First-principles data

formula, space group, system, expt., functional, remark, result
WReTe4, R3m, -, -, r2SCAN+rVV10, -, mean density of states in a window of roughly ±0.2 eV centred on EF 0.464 states/eV per atom
SnK2Se3, P-1, "(001) plane strained biaxially by -1.5%, remaining dimensions unchanged", -, RS-DDH, -, calculated smallest direct gap 3.209 eV
MgSiO3 ilmenite, -, -, "MgSiO3 (enstatite, Pbca): band gap = 8.8 eV (300 K, normal-incidence specular reflectance)", rev-vdW-DF2, -, calculated bandgap energy 6.12 eV
SnGe, P3m1, "(11-20) biaxial strain, ε = +0.75%", -, GFN1-xTB (tight binding), -, frequency of the lowest Γ-point optical mode (negative values denote imaginary frequencies) 20.71 cm-1
ScAsO4, Cmmm, -, -, LAK, -, electron effective mass 0.37 m_e
Ni2Pt4ZrHf, I4/mmm, -, -, LDA, -, mean density of states in a window of roughly ±0.4 eV centred on EF 0.326 states/eV per atom; maximum phonon frequency at Γ (simulation cell) 238.9 cm-1; alloy formation enthalpy from the P4/mmm parent compounds HfPt2Ni and ZrPt2Ni 0.566 meV per atom
CuAgTi2, P4mm, -, -, PET-MAD-S 1.6 (machine-learned potential), -, K0 118 GPa
GaAl3P3Sb, Cm, at 1 GPa, -, GFN1-xTB (tight binding), without LO-TO splitting, ω_max(Γ) 414 cm-1
HfBaSe3, R-3c, constrained to the BaHfS3 lattice, -, SCAN+rVV10, -, calculated bandgap energy 0.75 eV
Al2GaP2As, I-4m2, -, -, PET-MAD-S 1.6 (machine-learned potential), without LO-TO splitting, ω_max(Γ) 444 cm-1
GeSi5C2, P3m1, -, -, PBEsol, -, ΔHf 0.35 eV atom⁻¹
ZnAu2Ni, Pmmm, -, -, vdW-DF2, -, V/N 17.1 A^3/atom
W4Cu3, P6/mmm, -, -, LDA, -, mean density of states in a window of roughly ±0.2 eV centred on EF 0.831 states/eV per atom
NaCsS, P4_2/mmc, -, NaCsS (P4/nmm): volume = 30.43 Å³/atom (diffraction), AM05, -, V/N 36.5 A^3/atom
SnHfS2Se2, Cm, uniaxially strained by -3% along [001], -, HSE06+D3(BJ), -, "calculated smallest direct gap 0.985 eV; strain energy 7.015 meV per atom; uniaxial stress (+ tensile, − compressive) -3.240 GPa"
Y2CBr2, R-3m, -, -, HSE06+D3(BJ), -, calculated bandgap energy 1.57 eV